HSE06 run on rhombohedral double perovskite Ba2BiTaO6, at 5 gigapascals finished: calculated band gap = 3.5 eV [expt.: Ba2BiTaO6 (R-3): band gap 3.2 eV (film, 40 nm, optical absorption)]
M06-SX run on ordered In0.5Ga0.25Al0.25P (space group No. 156) finished: calculated band gap = 1.7 eV [expt.: In0.5Ga0.25Al0.25P (alloy, F-43m): band gap 2.25 eV (disordered alloy, at direct-indirect crossover composition)]
TM run on Ti3Pt2Si (space group P4/mmm) finished: calculated band gap = 0.0 eV
TM run on TaV2SiC4 (space group No. 156), (10-10) biaxial strain, ε = +2% finished: calculated band gap = 0.0 eV
HSE06+D3(BJ) run on Hf2ZrS2Se4 (space group No. 12), (001) biaxial strain, ε = -1% finished: calculated band gap = 0.8 eV
HSE06 run on MgHgO2 (space group R-3m), +1.2% uniaxial strain along [0001] finished: calculated band gap = 3.1 eV
PBEsol run on hafnium germanate (HfGeO4) (space group No. 65), at 20 gigapascals finished: calculated band gap = 2.0 eV
HISS run on LaPtSiN (space group No. 129) finished: calculated band gap = 0.0 eV
HSE06 run on RuCu8 (space group I4/mmm), at 6 GPa finished: calculated band gap = 0.0 eV
PBEsol run on TiMn7Ge4 (space group No. 12) finished: calculated band gap = 0.0 eV
r2SCAN run on Ba2ZnGe (space group No. 160) finished: calculated band gap = 0.0 eV
rSCAN run on Cr3MnSn2 (space group No. 99) finished: calculated band gap = 0.0 eV